formula; symmetry; functional; heat of formation [eV/atom]; measured
magnetoplumbite (lead hexaferrite); -; LAK; -1.81; -
defect stannite In2HgTe4; -; PBE+D3; -0.24; -
molybdenum oxydichloride; C2/m, no. 12; HSEsol; -1.39; formation enthalpy = -126 kcal/mol (298 K)
Sc2ZnS4 thiospinel; -; r²SCAN; -1.85; -
monoclinic nickel diphosphide; -; HSEsol; -0.54; formation enthalpy = -129 kJ/mol (powder, thermochemical tables)
orthorhombic potassium cyanide; Pmmn, no. 59; PET-OMat (a learned potential that was trained on PBE), at its own relaxed structure and not DFT's; -0.28; KCN (Fm-3m): formation enthalpy = -113 kJ/mol, or -0.39 eV/atom (298 K)
B2 CoAl; Pm-3m; optB86b-vdW; -0.60; formation enthalpy = -26.4 kcal/mol (298 K)
cubic perovskite potassium niobate; -; rVV10; -2.76; KNbO3 (orthorhombic perovskite, Amm2): formation enthalpy = -1336 kJ/mol (powder, 298 K, oxide melt solution calorimetry with thermochemical cycle)
β-yttrium fluoride; -; vdW-DF-cx; -4.24; formation enthalpy = -1718.8 kJ/mol (298 K)
trogtalite (cobalt diselenide); -; r²SCAN; -0.33; formation enthalpy = -92.5 kJ/mol, or -0.32 eV/atom (298.15 K, from cell measurements at 343 to 431 K, electrochemical cell)
ZnErCsSe3; Cmcm, no. 63; LAK; -1.61; -
titanium oxybromide; Pmmn, no. 59; LDA; -2.37; -
Au3Ho; Pmmn, no. 59; B3LYP; -0.80; -
Ga5Ba4LiSe12; P-421c, no. 114; BEEF-vdW; -1.26; -
L12 ZrRh3; Pm-3m; r²SCANh; -0.83; -
gamma-Ni31Si12; -; HSEsol; -0.54; formation enthalpy = -1850 kJ/mol
GaMnFe2; Fm-3m, no. 225; revPBE+D3; -0.15; -
SnGa4S7; Pc, no. 7; GGA-PBEsol; -0.66; -
LiNO3; R-3c; LAK; -1.05; formation enthalpy = -483.1 kJ/mol (298 K)
NdPt2; Fd-3m; r²SCAN+D3; -1.14; formation enthalpy = -293.8 kJ/mol (powder, direct synthesis calorimetry)
Heusler SnNiCu2; -; r²SCAN+D4; 0.06; SnNiCu2 (alloy, Fm-3m): formation enthalpy = -56.39 kJ/mol (298 K, tin solution drop calorimetry)
Li2In2SiS6; Cc; r²SCAN+D4; -1.05; -
SrGeO3; Pm-3m; revPBE; -1.97; -
NiYC2; Amm2, no. 38; r²SCAN; -0.44; -